Calculations on ordered Sn0.375Ge0.3125Si0.3125 (#156) (-1% biaxial strain in the (0001) plane) with DFT-HSE06 yield a calculated bandgap energy of 0.00 eV. With DFT-HSE06, we obtain for Sr2FeO4 (#139) (spins up-down-up-down) a calculated bandgap energy of 0.52 eV. With DFT-HSE06, we obtain for ordered Ta0.5Nb0.5Pd3 (#187) (-2% biaxial strain in the (11-20) plane) a calculated bandgap energy of 0.00 eV. With DFT-HSE06, we obtain for AuAgCl6 (P312) (at 1.5 GPa) a calculated bandgap energy of 1.09 eV. Calculations on bismuth (Bi) (#62) (at 2 GPa) with DFT-r2SCAN yield a calculated bandgap energy of 0.00 eV. In experiments on Bi (phase not stated), the band gap is 0.8 eV (monolayer, planar honeycomb bonded to SiC(0001), topologically nontrivial gap). Calculations on InAl2As3 (Cm) (Imm2 order) with WC yield a calculated bandgap energy of 1.03 eV. With r2SCAN0, we obtain for cubic perovskite TlNiF3 a calculated bandgap energy of 5.80 eV. Calculations on Sn2Pt3S5Se5 (P3m1) (at 4 GPa) with HSE06+D3(BJ) yield a calculated bandgap energy of 0.25 eV. Calculations on LaIrPd (#74) (+1.5% biaxial strain in the (001) plane) with DFT-HSE06 yield a calculated bandgap energy of 0.00 eV. With DFT (LDA), we obtain for germanium diiodide (GeI2) (#186) a calculated bandgap energy of 1.82 eV. Experiment gives GeI2 (P-3m1) a band gap of 2.59 eV (optical measurement). With rev-vdW-DF2, we obtain for SnTeS4 (P-1) (-1% biaxial strain in the (100) plane) a calculated bandgap energy of 0.70 eV. Calculations on TeBiCl (#156) with HSE06+D3 yield a calculated bandgap energy of 1.95 eV. Experimentally, TeBiCl (polar hexagonal layered, P63mc) has a band gap of 0.7 eV (optical spectroscopy).